According to GGA-PBEsol, CsRbPbBrI<sub>5</sub> (#44) has a density of 5.031 g/cm³, a mean distance to the nearest neighbour of 3.149 Å, a lattice constant a of 7.976 Å, a lattice constant b of 8.042 Å, a lattice constant c of 11.73 Å and a mean distance from the Pb site to its 6 nearest neighbours of 2.933 Å.
According to GGA-PBEsol, AgYO<sub>2</sub> (#194) has a density of 5.886 g/cm³, a mean distance to the nearest neighbour of 2.090 Å, a lattice constant a of 3.488 Å, a lattice constant c of 12.25 Å and a mean distance from the Y site to its 6 nearest neighbours of 2.262 Å.
According to GGA-PBEsol, SrCo<sub>2</sub> (#227) has a density of 6.952 g/cm³, a mean distance to the nearest neighbour of 2.738 Å, a lattice constant a of 7.323 Å and a mean distance from the Co site to its 6 nearest neighbours of 2.589 Å.
At the DFT-LDA level, ZnMnSeTe (#166) (antiferromagnetic order between adjacent (10-10) planes) shows a density of 7.077 g/cm³ and a mean distance to the nearest neighbour of 2.602 Å.
At the GGA-PBE level, inverse perovskite Sr<sub>3</sub>SnO (uniaxial strain ε = -3% along [110]) shows a density of 4.843 g/cm³, a mean distance to the nearest neighbour of 2.766 Å, a shortest distance from Sr to its first shell of neighbours of 2.556 Å, a longest distance from Sr to its first shell of neighbours of 2.610 Å and a mean transverse strain of 0.567 %. Experimentally, unstrained Sr3SnO (perovskite type, Pm-3m) has a density of 4.78 g/cm³.
At the r²SCAN level, MgCd<sub>2</sub>Te<sub>3</sub> (#36) shows a density of 5.029 g/cm³, a mean distance to the nearest neighbour of 2.812 Å, a lattice constant a of 4.618 Å, a lattice constant b of 23.94 Å, a lattice constant c of 7.552 Å and a mean distance from the Te site to its 4 nearest neighbours of 2.827 Å.
At the PBE+D3(BJ) level, TaMoS2Se2 (P-6m2) shows a density of 7.177 g/cm³, a mean distance to the nearest neighbour of 2.501 Å, a lattice constant a of 3.285 Å, a lattice constant c of 12.35 Å and a mean distance from the Mo site to its 6 nearest neighbours of 2.432 Å.
According to rVV10, CrPS3 (C2/m) has a density of 3.072 g/cm³, a mean distance to the nearest neighbour of 2.228 Å, a lattice constant a of 6.064 Å, a lattice constant b of 10.44 Å, a lattice constant c of 6.447 Å and a β of the conventional cell of 108.5 °.
According to DFT-LDA, Li<sub>2</sub>TaNbO<sub>6</sub> (#146) (R3 ordered phase, 50% dissimilar pairs) has a density of 5.615 g/cm³, a mean distance to the nearest neighbour of 1.881 Å, a lattice constant a of 5.175 Å and a lattice constant c of 29.35 Å.
According to GGA-PBE, Cu (Fm-3m) has a density of 8.906 g/cm³, a mean distance to the nearest neighbour of 2.559 Å, a lattice constant a of 3.619 Å and a mean distance from the Cu site to its 12 nearest neighbours of 2.559 Å. Experimentally, Cu (Fm-3m) has a density of 8.95 g/cm³ (native copper) and a = 3.591 Å (diffraction).
According to GGA-PBEsol, S (#221) has a density of 3.259 g/cm³, a mean distance to the nearest neighbour of 2.537 Å, a lattice constant a of 2.537 Å and a mean distance from the S site to its 6 nearest neighbours of 2.537 Å. In the lab, S (rhombic α, Fddd) shows a density of 2.07 g/cm³ (293 K).
At the r²SCAN level, AgSn<sub>2</sub>As<sub>2</sub> (#166) shows a density of 6.895 g/cm³, a mean distance to the nearest neighbour of 2.745 Å, a lattice constant a of 3.999 Å, a lattice constant c of 25.83 Å and a mean distance from the Ag site to its 6 nearest neighbours of 2.850 Å.
At the GGA-PBEsol level, CoFe<sub>2</sub>O<sub>4</sub> (#227) (biaxial ε<sub>∥</sub> = -3%, (001) plane) shows a density of 6.117 g/cm³, a mean distance to the nearest neighbour of 1.889 Å, a shortest distance from Co to its first shell of neighbours of 1.881 Å, a longest distance from Co to its first shell of neighbours of 1.881 Å and a strain normal to the (001) plane of 3.935 %. In experiments on unstrained CoFe2O4 (Fd-3m), the density is 5.23 g/cm³.
At the r²SCAN level, Zr4Pt3NiGe4 (R3m) shows a density of 9.510 g/cm³, a mean distance to the nearest neighbour of 2.607 Å, a lattice constant a of 4.313 Å, a lattice constant c of 42.25 Å and a mean distance from the Zr site to its first shell of neighbours of 2.736 Å.
According to GGA-PBEsol, TaGe (#216) has a density of 8.731 g/cm³, a mean distance to the nearest neighbour of 2.502 Å, a lattice constant a of 5.778 Å and a mean distance from the Ta site to its 4 nearest neighbours of 2.502 Å.
At the GGA-PBEsol level, ZrNbSi<sub>4</sub> (#22) shows a density of 5.389 g/cm³, a mean distance to the nearest neighbour of 2.593 Å, a lattice constant a of 4.931 Å, a lattice constant b of 8.441 Å, a lattice constant c of 8.779 Å and a mean distance from the Nb site to its 10 nearest neighbours of 2.756 Å.
At the GGA-PBEsol level, NiC<sub>3</sub>P<sub>4</sub> (#121) shows a density of 4.050 g/cm³, a mean distance to the nearest neighbour of 1.908 Å, a lattice constant a of 4.496 Å, a lattice constant c of 8.870 Å and a mean distance from the C site to its 4 nearest neighbours of 1.918 Å.
According to DFT-LDA, ScNbCo<sub>2</sub>Bi<sub>2</sub> (#160) has a density of 10.29 g/cm³, a mean distance to the nearest neighbour of 2.544 Å, a lattice constant a of 4.258 Å, a lattice constant c of 20.76 Å and a mean distance from the Bi site to its first shell of neighbours of 2.785 Å.
At the r²SCAN level, SiGe (#119) (under 2 GPa pressure) shows a density of 5.058 g/cm³, a mean distance to the nearest neighbour of 2.560 Å and a shortest distance from Si to another atom of 2.560 Å.
At the GGA-PBE level, SiNbCN (#123) shows a density of 5.785 g/cm³, a mean distance to the nearest neighbour of 2.180 Å, a lattice constant a of 3.111 Å, a lattice constant c of 4.360 Å and a mean distance from the Si site to its 6 nearest neighbours of 2.193 Å.
At the GGA-PBE level, MgTiO3 (P4mm) shows a density of 3.103 g/cm³, a mean distance to the nearest neighbour of 1.883 Å, a lattice constant a of 3.720 Å, a lattice constant c of 4.648 Å and a mean distance from the Mg site to its 4 nearest neighbours of 2.055 Å. Experiment gives MgTiO3 (R-3) a density of 3.85 g/cm³.
At the GGA-PBEsol level, Pb<sub>2</sub>NiMoO<sub>6</sub> (#225) shows a density of 9.100 g/cm³, a mean distance to the nearest neighbour of 2.099 Å, a lattice constant a of 7.859 Å and a mean distance from the Pb site to its 12 nearest neighbours of 2.779 Å.
At the GGA-PBEsol level, AlBN<sub>2</sub> (#160) shows a density of 3.333 g/cm³, a mean distance to the nearest neighbour of 1.642 Å, a lattice constant a of 2.847 Å, a lattice constant c of 14.01 Å and a mean distance from the Al site to its 4 nearest neighbours of 1.824 Å.
At the GGA-PBE level, PtCoSi<sub>4</sub> (#123) shows a density of 7.012 g/cm³, a mean distance to the nearest neighbour of 2.364 Å, a lattice constant a of 3.850 Å, a lattice constant c of 5.855 Å and a mean distance from the Pt site to its 8 nearest neighbours of 2.506 Å.